Simulation summary

PbCdSn$_2$Se$_4$ (space group C2/m, No. 12), ε$_{biax}$ = +3% in the (010) plane, all other strains zero
functional: GGA-PBEsol
remark: without LO-TO splitting
ω$_{max}$(Γ): 142 cm-1

KIn$_2$ (space group Imma, No. 74)
functional: GGA-PBEsol
enthalpy of formation: -0.16 eV atom⁻¹

ScAsO$_3$ (space group R3m, No. 160), keeping the YAsO$_3$ lattice
functional: HLE16
computed band-gap energy: 3.09 eV

LuOs$_2$Al$_2$B (space group P4/mmm, No. 123)
functional: PET-OMat-S (machine-learned potential)
second-order elastic constant C$_{44}$: 53.92 GPa
Voigt-Reuss-Hill Poisson ratio ν$_{VRH}$: 0.266
longitudinal wave velocity of the polycrystalline aggregate: 5.074 km/s
isotropic aggregate V$_S$: 2.865 km/s
θ$_D$ from the mean sound velocity: 377.6 K

Mg$_4$RhPd$_2$Au (space group R$\bar{3}$m, No. 166), under uniaxial strain of -2% in the [0001] direction
functional: HISS+SOC
V/N: 15.6 Å³/atom

Cr$_6$S (space group P$\bar{3}$1m, No. 162)
functional: GAM
remark: without LO-TO splitting
ω$_{max}$(Γ): 523 cm-1

Ba$_3$SrO$_3$ (space group R3m, No. 160)
functional: HSE06
enthalpy of formation: -2.13 eV atom⁻¹

Sr2SbCl (space group R-3m)
functional: r²SCAN
enthalpy of formation: -1.80 eV atom⁻¹

Rb3NbSeTe3 (space group R3m), +2.4% biaxial strain in the (0001) plane
functional: r²SCAN
V/N: 43.5 Å³/atom

BeZnSi$_2$P$_4$ (space group I$\bar{4}$, No. 82)
functional: HSE06
m$_e$*: 0.38 m₀

HfScAg$_8$ (space group P4/m, No. 83)
functional: MACE-MPA-0 (machine-learned potential)
remark: without LO-TO splitting
ω$_{max}$(Γ): 179 cm-1

Sr$_3$BiBr$_3$ (space group Pm$\bar{3}$m, No. 221)
functional: GGA-PBEsol
m$_e$*: 0.36 m₀

CaWO$_4$ (space group I4$_1$/a, No. 88)
functional: PET-OMAD-S (machine-learned potential)
Voigt–Reuss–Hill shear modulus: 27.65 GPa
Hill-averaged Young's modulus: 74.56 GPa
second-order elastic constant C$_{11}$: 142.2 GPa
second-order elastic constant C$_{12}$: 70.05 GPa
second-order elastic constant C$_{13}$: 47.19 GPa
second-order elastic constant C$_{33}$: 127.8 GPa
expt.: shear modulus 37.23 GPa (tetragonal, 293 K, Hill average of single-crystal elastic constants), Young's modulus 96 GPa, C11 143 GPa (single crystal, 293 K), C12 65.9 GPa (4.2 K, ultrasound velocities), C13 41 GPa (scheelite, single crystal, 298 K), C33 128 GPa (single crystal, 293 K)

antiperovskite Sr$_3$SnO (space group Pm$\bar{3}$m, No. 221)
functional: PET-OMAD-S (machine-learned potential)
bulk modulus B$_0$: 48 GPa

AlIn2Te2S2 (space group Cm)
functional: r²SCAN
remark: without LO-TO splitting
ω$_{max}$(Γ): 308 cm-1

HfPtNiZn (space group F$\bar{4}$3m, No. 216), under biaxial strain of +1% in the (111) plane
functional: GGA-PBEsol
V/N: 15.0 Å³/atom